Simulation summary

Within r²SCAN, tetragonal LiMn2BiO4 (P4/nmm, tetragonal) is found to have a net spin moment of 0.0 μ_B/atom.

Within GGA-PBE, orthorhombic Hf2ZrNbO8 (Pmm2, orthorhombic) (biaxial ε_∥ = +0.75%, (001) plane) is found to have a V/N of 11 Å3/atom.

Within LDA, rhombohedral SrFe2ZrO6 (R32, rhombohedral) is found to have a net spin moment of 0.0 μ_B/atom.

Within GGA-PBE, orthorhombic CrNiAl (Amm2, orthorhombic) is found to have an E_form of -0.1 eV atom⁻¹.

tetragonal Sr2HfPbO6 (P4/mmm, tetragonal) (at 6 GPa) was studied in GGA-PBEsol, where its unit cell dimension a equals 5.802 angstrom, its c-axis length equals 4.118 angstrom, its mass density equals 7.869 g/cm^3, its average nearest-neighbour interatomic distance equals 2.205 angstrom and its average distance from the Pb site to its 6 nearest neighbors equals 2.078 angstrom.

Within GGA-PBE, rhombohedral iron platinum (R-3m, rhombohedral) is found to have a net spin moment of 1.6 μ_B/atom. Experimentally, FePt (P4/mmm) has a saturation moment per atom of 1.7 μB (magnetization).

orthorhombic antimony(III) sulfide (Pnma, orthorhombic) (ε_[010] = -0.75%, uniaxial) was studied in optB86b-vdW, where its computed electronic band gap equals 1.2 eV. Experimentally, unstrained Sb2S3 (orthorhombic stibnite, Pnma) has a band gap of 1.7 eV (single crystal, optical absorption).

tetragonal YMnC (P4/nmm, tetragonal) was studied in GGA-PBEsol, where its mass density equals 5.962 g/cm^3, its average nearest-neighbour interatomic distance equals 2.223 angstrom, its unit cell dimension a equals 3.290 angstrom, its c-axis length equals 8.019 angstrom and its average distance from the C site to its 4 nearest neighbors equals 2.009 angstrom.

Within GGA-PBE, tetragonal YNi2Si2 (I4/mmm, tetragonal) is found to have a B_0 of 136 GPa.

SnSi4 (Imma) was studied in PW91 (remark: doubtful: the gap is so narrow that the bands may be crossed or inverted), where its computed direct band gap equals 0.076 eV.

monoclinic La4N3F3 (P2/m, monoclinic) (biaxial ε_∥ = -1.5%, (001) plane) was studied in r²SCAN (remark: doubtful), where its harmonic mean of the directional hole effective masses equals 1.530 m_0.

Within PBE+D3(BJ), trigonal Nb2Mo2SSe7 (P3m1, trigonal) (biaxial ε_∥ = -0.5%, (0001) plane) is found to have a unit cell dimension a of 3.319 angstrom, a c-axis length of 25.10 angstrom, a mass density of 6.677 g/cm^3, an average nearest-neighbour interatomic distance of 2.536 angstrom, a shortest Mo–neighbor distance in the first coordination shell of 2.534 angstrom and a maximum first-shell bond length around molybdenum of 2.536 angstrom.